DFT results

At the HSE06 level, Si7Ge (P-43m) shows a theoretical electronic band gap of 1.0 eV. At the B3LYP level, orthorhombic ordered Mg₀.₇₅Zn₀.₂₅O (Cmmm) (-1% biaxial strain in the (001) plane) shows a theoretical electronic band gap of 5.8 eV. Measurements on IrGe (Pnma) find a formation enthalpy of -66.2 kJ/mol, or -0.343 eV per atom (by direct synthesis calorimetry). At the r²SCAN level, cubic IrGe (P2₁3) shows an E_form of -0.1 eV per atom. According to rVV10, 1T-SnSe₂ (P3̄m1) (remark: without LO-TO splitting) has an ω_max(Γ) of 221 cm-1. At the PBEsol+SOC level, cubic Ba₂OsInO₆ (Fm3̄m) (remark: not the ground state) shows a magnetic moment per atom of 0.3 μ_B/atom. According to HISS, GdScO3 (Pnma) has a largest single-site spin moment (m_max) of 6.927 Bohr magnetons. According to MACE-MPA-0 (machine-learned potential), monoclinic Pt₂Cu₂AsPS₄ (Cm) (at 12 GPa) has a lowest optical phonon frequency at Γ (imaginary shown as negative) of 86.00 cm-1. According to vdW-DF, cubic LiPtIn₂ (Fm3̄m) has a V/N of 19 A^3/atom. At the PBEsol level, WNi6Zn (P4/mmm) shows a D(E) averaged from about 0.2 eV below to about 0.2 eV above E_F of 0.268 states/eV per atom. At the r²SCAN level, weberite-type La₃TaO₇ (Cmcm) (+1% uniaxial strain along [100], other dimensions held) shows a ⟨d_NN⟩ of 2.165 Å, a d_min(Ta–first shell) of 1.997 Å and a first-shell Ta bond distance (max.) of 2.000 Å. At the HSE06 level, rhombohedral Sc₂SnAs (R3̄m) (remark: doubtful: it includes the strain energy of another functional's geometry) shows an E_form of -1.1 eV per atom. At the OFR2 level, In2IBr (C2/m) shows a theoretical electronic band gap of 0.0 eV. At the HSE06 level, tetragonal NaBaTeF (P4/nmm) shows a theoretical E_g^dir of 3.490 eV. According to r2SCAN+D3(BJ)-ATM, tetragonal CdY₂ScN (P4/mmm) has a V/N of 21 A^3/atom. At the AM05 level, hexagonal CsH (P6₃/mmc) (remark: without LO-TO splitting) shows an ω_max(Γ) of 691 cm-1. At the PET-OMAD-S (machine-learned potential) level, orthorhombic In₃Al₂P₄As (Imm2) shows a lowest optical phonon frequency at Γ (imaginary shown as negative) of 50.68 cm-1, an average κ_L at 300 K of 19.37 W m⁻¹ K⁻¹ and a lattice thermal conductivity (κ_xx + κ_yy + κ_zz)/3 at 300 K with one isotope per element of 19.41 W m⁻¹ K⁻¹.